Simulation summary

formula, symmetry, case, experimental value, method, calculated E_g (direct) [eV]
InAlSb2, R3m, -0.8% uniaxial strain along [11-20], -, vdW-DF3-opt1, 0.156
MgCd2Zn2O5, R3m, -, -, DFT-LDA, 0.184
3C-CSi, -, "biaxial ε_∥ = +1%, (111) plane", "unstrained CSi (3C, F-43m): smallest direct gap = 5.8 eV (X5v-X1c critical point transition, assigned with band calculation, reflectivity)", WC, 4.408
triclinic As4S7, P-1, -, -, PBEsol0, 1.453
orthorhombic Li3Se2TaTe2, Cmm2, -, -, DD-r²SCANH, 4.113
wurtzite TeZn, P63mc, applied [0001]–[1-100] shear of +2.25%, "TeZn (P63mc): band gap = 2.3 eV (nanostructure, micro-photoluminescence of single nanowires at room temperature)", evGW0@r²SCAN, 2.579
tetragonal CuNa2S4Sb, I-42m, -, -, r²SCAN+SOC, 0.951
monoclinic BiHgOSe, C2, -, -, HSE06 hybrid DFT, 2.252